{"formula": "ottemannite Sn2S3", "sg": "Pnma", "xc": "B3LYP", "remark": "it relaxed far from the starting structure", "theoretical band gap [eV]": 2.25, "measured": "band gap 1.09 eV"}
{"formula": "rhombohedral S", "sg": "R-3", "xc": "HSE06+D3", "theoretical band gap [eV]": 3.01, "measured": "S (native sulfur, Fddd): band gap 2.6 eV (approximate)"}
{"formula": "beta-GaLiO2", "case": "r²SCAN-relaxed geometry", "xc": "LC-ωPBE", "theoretical band gap [eV]": 10.55, "measured": "band gap 5.6 eV (powder, optical band gap)"}
{"formula": "SbSBr", "sg": "Pnma", "xc": "MS2", "theoretical band gap [eV]": 2.00, "measured": "optical gap 2.22 eV (optical absorption)"}
{"formula": "Ba2NiWO6", "sg": "Fm-3m", "xc": "r²SCANh", "theoretical band gap [eV]": 4.24, "measured": "band gap 3.2 eV (powder, UV-visible diffuse reflectance)"}
{"formula": "AsSeI", "sg": "P21/c", "xc": "PBE0", "remark": "it relaxed far from the starting structure", "theoretical band gap [eV]": 3.27}
{"formula": "FeSi-type OsSi", "sg": "P213", "case": "on the r2SCAN structure", "xc": "QSGW", "theoretical band gap [eV]": 0.77, "measured": "band gap 0.34 eV (cubic)"}
{"formula": "Bi12SiO20", "sg": "I23", "case": "on the r2SCAN structure", "xc": "QSGW", "theoretical band gap [eV]": 4.81, "measured": "band gap 3.25 eV (298 K)"}